Simulation summary

PBE+D3(BJ) run on TiCrI6 (space group R3), sheet, 2 layers finished: magnetization M = 0.5 μB/atom
DFT (LDA) run on monoclinic S2 Se4 Sn3 (space group Cm), freestanding sheet, 1 layer thick (remark: doubtful) finished: ionization potential (IP) = 6.2 eV
DFT-PBEsol run on Ti2C (space group Fd-3m), (001) surface, 8.6 Å film finished: average distance from each atom to its closest neighbor = 2.068 Å, film thickness (nucleus to nucleus) = 6.548 Å, minimum interatomic distance = 2.058 Å
DFT-PBEsol run on tetragonal C3 Hf2 Ti1 (space group I4/mmm), neutral C vacancy (next to 2 Hf and 4 Ti), 30-atom cell, μ_i = μ_i(pure element) finished: E_form = 0.7 eV
DFT-PBEsol run on rhombohedral ordered Cd0.5Zn0.5Se (space group R3m), substitutional Ga impurity at the Cd site, on 1 of 7 sublattice sites (remark: doubtful: it includes the strain energy of another functional's geometry) finished: energy of substitution = 0.8 eV
PBE0@PBE run on tetragonal Cl2 I1 Li3 (110) surface (space group I4/mmm), 5.5 Å thick finished: calculated E_g^dir = 6.833 eV
DFT (LDA) run on monoclinic S4 Ta1 Zr1 (space group P2/m), freestanding sheet, 1 layer thick finished: workfunction = 5.5 eV
DFT-PBEsol run on cubic cobalt metal (001) surface (space group Fd-3m), 5.9 Å thick finished: workfunction = 4.4 eV; vs experimental value: Co (P63/mmc): work function 5 eV (UPS)
DFT-PBE run on hcp Al (space group P63/mmc), (10-10) surface, 19.7 Å film finished: density of states within about 0.4 eV of the Fermi energy = 0.425 states/eV per atom
r²SCAN+rVV10 run on tetragonal La1 Na1 O12 Sr2 Ti4 (space group P-42m) finished: calculated energy gap = 2.3 eV
DFT-PBEsol run on B4 magnesium selenide (10-10) surface, 7.3 Å thick finished: E_vac − E_CBM = 3.6 eV
PET-OMat-S+D3(BJ) (machine-learned potential) run on tetragonal C1 Ge2 O2 (space group I-4m2), neutral Ge on the C site, 25-atom cell, μ_i = μ_i(pure element) finished: E_form = 2.8 eV